DFT results

KSe2Sm in R-3m (+2% uniaxial strain along [11-20]) was studied in DFT (PBEsol), where its volume equals 30 Å³/atom.
Within r2SCAN+D3(BJ), CH3N3O2S in P-1 (+3% uniaxial strain along [001], other dimensions held) is found to have a calculated smallest direct gap of 4.619 eV.
Ba2O3Zn in Immm (+2% uniaxial strain along [100]) was studied in DFT (PBEsol), where its volume equals 17 Å³/atom. In experiments on unstrained Ba2O3Zn (C2/c), the volume is 17.36 Å³/atom (diffraction).
MgPd4Zn3 in P4/mmm was studied in HSE06 hybrid DFT, where its bulk modulus equals 132 GPa.
Within HSE06 hybrid DFT, CCoFe2Sc in P4/mmm is found to have a net moment of 1.2 μB/atom.
Within PET-OMat-S (machine-learned potential), Y3IrCuNiAl3 in P-62m is found to have a volume of 19 Å³/atom.
Within r2SCAN meta-GGA, CuMoRuW in Pmm2 (at 7.5 GPa) is found to have a volume of 14 Å³/atom.
Hg2Mg2SnTe5 in R3m was studied in HSE06 hybrid DFT, where its calculated band gap equals 0.0 eV.
Within optPBE-vdW, AlBa2O6W in Fm-3m is found to have an energy of formation of -2.9 eV/atom.
Within r2SCAN+rVV10, HgMn3Se3Te in P3m1 (spins alternating (11-20) planes) is found to have a net moment of 0.0 μB/atom.
ZrTiMoPd in P4mm was studied in DFT-LDA, where its density of states within about 0.2 eV of the Fermi level equals 0.684 states/eV per atom and its mean Fermi velocity equals 3.418 10⁵ m/s.
Within HSEsol, Cu2MnRh5 in I4/mmm (-0.8% biaxial strain in the (100) plane) is found to have a density of states within about 0.2 eV of the Fermi level of 0.672 states/eV per atom, a spin polarisation near the Fermi level of 28.27 % and a largest spin moment on one atom of 4.155 μB.
hcp Ar in P63/mmc was studied in r2SCAN+D3(BJ) (remark: doubtful), where its hole mass (harmonic mean over directions) equals 3.015 m_e.
Pb3Se2Sn3Te4 in Cm was studied in r2SCAN+rVV10, where its calculated band gap equals 0.4 eV.
Within DFT-LDA, L12 TiPt3 in Pm-3m (-1% uniaxial strain along [001]) is found to have a density of states within about 0.2 eV of the Fermi level of 0.483 states/eV per atom and a mean Fermi velocity of 2.364 10⁵ m/s.
gold(III) bromide in P21/c (on the lattice of AuCl3) was studied in GW (G0W0 from r2SCAN), where its calculated band gap equals 1.3 eV.